Crystal  Symmetry  System  Functional  Remark  Result  expt.
magnesium silicide (Mg2Si)  Fm-3m  under 6 GPa  DFT-PBEsol  without LO-TO splitting  top zone-centre optical mode 328 cm^-1  Mg2Si (Fm-3m) at ambient pressure: highest zone-centre phonon 266.9 cm⁻¹ (300 K, infrared-active TO mode)
TaNb2Mo3  P4/mmm  -  PET-OMAD-S (machine-learned potential)  -  volume per atom 16 Å³ per atom  -
kesterite-type CZTSe  -  -  BEEF-vdW  -  calculated bandgap energy 0.0 eV  band gap 0.95 eV (tetragonal (kesterite or stannite), 300 K, spectroscopic ellipsometry)
Ni4Al3Ge  Im-3m  -  DFT-r2SCAN  -  volume per atom 12 Å³ per atom  -
bismuth selenochloride (BiSeCl)  P63mc  keeping the BiSeBr lattice  DD-RSH-CAM  -  calculated bandgap energy 2.4 eV  -
ScSeF  P4/nmm  -  DFT-PBEsol  -  heat of formation -2.6 eV atom⁻¹  -
PtS  P42/mmc  -  DFT-PBEsol  without LO-TO splitting  top zone-centre optical mode 477 cm^-1  -
Zr4NiPd  P4/mmm  -  SevenNet-l3i5 (machine-learned potential)  -  single-crystal elastic constant C44 30.33 GPa; Poisson's ratio from the Hill-averaged bulk and shear moduli 0.401; longitudinal sound speed in the polycrystalline material 4.646 km/s; v_t (polycrystal) 1.885 km/s; Debye temperature from elastic constants 236.3 K  -
Rb3WO3F3  R3  -  DD-RSH-CAM  -  calculated bandgap energy 9.0 eV  -
CaGa2S2Se2  Cccm  -  DFT-HSE06  -  volume per atom 24 Å³ per atom  -
YCu  Pm-3m  -  SCAN+rVV10  -  electronic density of states near the Fermi level (within about 0.4 eV) 0.585 states/eV per atom  -
CoNi4Al5  P4/mmm  -  EAM (force field)  without LO-TO splitting  top zone-centre optical mode 290 cm^-1  -